zircon-type tantalum borate; r²SCAN, at 300 K with vibrations; vibrationally corrected r²SCAN volume at 300 K 8.92 Å³ per atom; vs expt.: volume 8.82 Å³/atom (diffraction)
YCrF<sub>6</sub> [R-3, #148]; DFT (r2SCAN); maximum local magnetic moment 2.40 μ_B; saturation magnetisation μ_0M_s 0.00 T; energy by which FM order is favored over the best competing order 0.0 meV per magnetic atom
cubic CsCdCl3 [Pm-3m]; AFQMC on cohesion (against r²SCAN+rVV10); ΔE<sub>coh</sub> (AFQMC − DFT) -0.08 eV/atom
HfIr<sub>3</sub>B<sub>4</sub> [P6<sub>3</sub>/m, #176]; DFT (r2SCAN); theoretical electronic band gap 0.00 eV